First-principles data

Compound & Space group & System & Method & Remark & Result & lab value \\
\hline
MnCoPd2 & Pmmm & - & PBEsol & - & magnetic moment 1.60 μ_B/atom & - \\
Hf6CN5 & C2/m & - & PBEsol & - & average of the 6 shortest interatomic distances from the Hf site 2.256 Å & - \\
Al2B4N5As & P3m1 & P = 1.5 GPa & PBE+D3(BJ) & - & calculated band-gap energy 0.00 eV & - \\
Cd2ZnBaO4 & P4/mmm & - & MACE-MPA-0 (machine-learned potential) & - & lowest optical phonon frequency at Γ (imaginary shown as negative) -174.2 1/cm & - \\
W2S3Te & Pmc2_1 & - & HSE06@PBE & - & calculated band-gap energy 1.18 eV & - \\
In4ScYN6 & Cm & - & PET-OMAD-S (machine-learned potential) & - & volume 15.6 Å^3/atom & - \\
copper monoiodide & - & nanosheet & PBEsol & - & calculated direct gap Eg,dir 2.067 eV & - \\
Ti3NbO8 & P2/m & (010)-plane biaxial strain: -1% & PBEsol & doubtful & D(E) averaged from about 0.4 eV below to about 0.4 eV above EF 0.337 states/eV per atom & - \\
SrLi4Se2I2 & P4/mmm & shear strain of +3% between the [001] and [100] directions & PBEsol & - & mean distance to the closest neighbouring atom 2.676 Å; shortest Se nearest-neighbour distance 2.472 Å; maximum distance from Se to its first-shell neighbors 2.475 Å & - \\
Cu2BaO2 & I4_1/amd & - & CHGNet 0.3.0 (machine-learned potential) & - & volume 16.9 Å^3/atom & volume 16.48 Å³/atom (diffraction) \\
Ba2SnPbO6 & P4/mmm & - & PBEsol & - & bulk modulus 128 GPa & - \\
Ni2PtGeSi2 & Pmm2 & - & PBEsol & - & volume 12.9 Å^3/atom & - \\
PbCaSe2 & R-3m & - & MACE-MPA-0 (machine-learned potential) & without LO-TO splitting & maximum zone-center phonon frequency (no LO-TO splitting) 183 1/cm & - \\
GaScAs2 & R-3m & - & PET-MAD-S 1.6 (machine-learned potential) & - & lowest optical phonon frequency at Γ (imaginary shown as negative) 116.5 1/cm & - \\
Pt2Ti2SiGe & P-4m2 & - & r²SCAN & - & volume 17.2 Å^3/atom & - \\
TlAgSe2 & I-4m2 & - & PBEsol & - & D(E) averaged from about 0.2 eV below to about 0.2 eV above EF 0.559 states/eV per atom; mean Fermi velocity ⟨vF⟩ 5.633 10⁵ m/s & - \\